Formula	Symmetry	Method	Volume [Å³/atom]	measured
Cu2BiSbS4	Pmn21	DFT (PBEsol)	21	-
CuAu-ordered Ga2SbAs	P-4m2	PET-OMAD-S (machine-learned potential)	26	-
ilmenite-type magnesium metastannate	-	rigid-ion Morse (force field)	11	-
In₂GaSb₃	I4̄m2, #119	MACE-MPA-0 (machine-learned potential)	34	-
cubic perovskite rubidium magnesium hydride	-	DFT (PBEsol)	13	-
BN	P-6m2	optB88-vdW	9	BN (F-43m): volume = 5.91 Å³/atom (diffraction)
SiGe₃S₈	C2, #5	PET-OMat-S (machine-learned potential)	25	-
TiGeSi	F222, #22	r2SCAN meta-GGA	15	-
BaSrZnTeO₆	F4̄3m, #216	PBEsol+U	13	-
AgZn₂	P6₃/mmc, #194	r2SCAN meta-GGA	15	-
selenium monosulfide (SeS)	P4/mmm, #123	DFT-LDA	19	-
Mg5Cd	C2/m	DFT (PBE)	22	-
1T-CrTe2	P-3m1	r2SCAN+rVV10	26	-
Fe₂Pt₃Ni	P2/m, #10	EAM (force field)	13	-
Cd₂Al₄Se₃S₅	Cm, #8	PET-MAD-S 1.6 (machine-learned potential)	21	-
ZnCd₃O₄	P4̄3m, #215	MACE-MPA-0+D3(BJ) (machine-learned potential)	15	-
Y2ScGaAl2N6	C2	PET-OMat-S (machine-learned potential)	11	-
B20 RhSn	-	PET-OMat-S (machine-learned potential)	18	volume = 16.90 Å³/atom (diffraction)
Ta₅VN₆	P6̄, #174	DFT-LDA	11	-
CuIr₃	Pm3̄m, #221	DFT (PBEsol)	14	-
Hf2NP	R-3m	PET-OMat-S (machine-learned potential)	15	-
Mo₂S₃Se	P2₁/m, #11	r2SCAN+D3(BJ)	19	-
Bi₂Sb₂Se₃TeS₂	Pm, #6	PET-MAD-S 1.6+D3(BJ) (machine-learned potential)	28	-
Zr12Co2AlInSb2	P-6	MACE-MPA-0 (machine-learned potential)	21	-